YbBi2O4I (P4/mmm): calculated and measured properties

Net moment: measured: 0.225 μB (saturation moment per atom, tetragonal P4/mmm, powder, in a saturating field, 0.4 K, isothermal magnetization up to 70 kOe) | calculated: r²SCAN 0 μB/atom
Volume: measured: 17.92 Å³/atom (diffraction) | calculated: r²SCAN 18.24 Å³/atom; optPBE-vdW 19.29 Å³/atom; MACE-MPA-0 (machine-learned potential) 19.56 Å³/atom; PBEsol 17.78 Å³/atom
Lattice constant a: measured: 3.875 Å (diffraction); 3.866 Å (tetragonal P4/mmm, 30 K, time-of-flight neutron powder diffraction) | calculated: r²SCAN 3.891 Å
Lattice constant c: measured: 9.548 Å (diffraction) | calculated: r²SCAN 9.716 Å